First-principles data

Within DFT (PBEsol), antiferrodistortive strontium titanium oxide is found to have a theoretical smallest direct gap of 1.977 eV. Measurements on SrTiO3 (I4/mcm) find a band gap of 3.26 eV (perovskite, single crystal, 3 K, optical absorption). trigonal Si₃CGe₂ (space group P3m1, #156) (-1.5% biaxial strain in the (0001) plane) was studied in PW91, where its density of states within about 0.2 eV of the Fermi level equals 0.152 states/eV per atom.